CsInTe2 [C2/c] | BLYP | volume 50 Å³/atom; vs experiment: volume = 42.56 Å³/atom (293 K, diffraction)